First-principles data

Calculations on tetragonal ordered MnSe0.2Te0.8 (I-4m2, #119) with PBEsol (remark: not the ground state) yield a mean atomic volume of 29 Å^3/atom. With r²SCAN+D3(BJ), we obtain for Ga5Al3Te3Se5 (P3m1) (+1.2% shear strain between [11-20] and [1-100]) a hole conductivity effective mass (directional harmonic mean) of 0.300 m0, a strain energy Es of 0.377 meV/atom and a shear stress component of 0.411 GPa. With HSE06, we obtain for tetragonal In2CuAgS4 (I-42m, #121) a calculated lowest direct bandgap of 1.219 eV and a median of the energy distribution of optical transitions of 6.536 eV. With LDA, we obtain for trigonal Ta5ZrC4 (P3m1, #156) a calculated energy gap of 0.0 eV. With MACE-MPA-0 (machine-learned potential), we obtain for rhombohedral SrLi2Hg2P2 (R-3m, #166) an enthalpy of formation of -0.4 eV/atom. With WC, we obtain for Np (P4/nmm) (+2.4% biaxial strain in the (001) plane) an electronic DOS in a window of about ±0.2 eV centered on the Fermi energy of 2.555 states/eV per atom and an average Fermi velocity of 1.827 10⁵ m/s. With r²SCAN+SOC, we obtain for orthorhombic ZrLi3NaSe2S2 (Cmm2, #35) (remark: doubtful) an average electron effective mass of 1.12 m0. Calculations on Hf2VSe6 (C2/m) with r²SCAN+D3(BJ) yield an electronic DOS in a window of about ±0.2 eV centered on the Fermi energy of 0.370 states/eV per atom, a spin polarization near EF of 69.10 % and a largest atomic spin magnetic moment of 1.393 μ_B. Calculations on orthorhombic PtWGe (Pnma, #62) with HSE06 yield a calculated energy gap of 0.0 eV. With r²SCAN, we obtain for monoclinic Al4Co4MoNbTi2 (Cm, #8) an avg. NN distance at the Mo site (12 neighbors) of 2.755 angstrom. With PET-OMat-S (machine-learned potential), we obtain for K2MgZrSe3S (C2/m) (C2/m order with 50% unlike pairs) an enthalpy of formation of -1.3 eV/atom. With rev-vdW-DF2, we obtain for cubic ordered NiSi0.5Ge0.5 (Fm-3m, #225) (external pressure of 12 GPa) an electronic DOS in a window of about ±0.2 eV centered on the Fermi energy of 0.385 states/eV per atom and an average Fermi velocity of 6.525 10⁵ m/s. Calculations on hexagonal TiPo (P6_3/mmc, #194) with r²SCAN+SOC yield a mean atomic volume of 24 Å^3/atom. In the lab, it shows a volume of 22.66 Å³/atom (diffraction). With SevenNet-0 (machine-learned potential), we obtain for CdLaAu2Zn2 (P-3m1) (+2.25% uniaxial strain along [11-20]) a mean atomic volume of 21 Å^3/atom. Calculations on Nb8Cu (I4/mmm) with r²SCAN yield an incompressibility of 175 GPa. With r²SCAN, we obtain for monoclinic NbHf2TiO8 (Cm, #8) (uniaxial strain ∥ [001]: +2.4%) a lattice constant a of 10.77 angstrom, a unit-cell edge length b of 3.922 angstrom, a unit-cell parameter c of 8.066 angstrom, a density ρ of 6.564 g/cm^3, a ⟨dNN⟩ of 2.011 angstrom and a minimum first-shell distance around Nb of 1.994 angstrom.